Simulation summary

* A15 Mo3Ga: PBEsol lattice parameter a 4.911 angstrom [experimental value: a = 4.943 Å (β-W type)]
* CeNi2Al3 (P6/mmm, No. 191): optB88-vdW lattice parameter a 5.293 angstrom, cell length c 4.029 angstrom [experimental value: a = 5.28, c = 4.04 Å (CaCu5 type superstructure)]
* spinel CdCr2O4: revTPSS spin magnetic moment μS on the chromium atom 2.38 μ_B
* CsCl-type RuAl: r2SCAN, Reuss's bound at 300 K B0 213 GPa [experimental value: bulk modulus = 208 GPa (polycrystal, experimental column of Table 8)]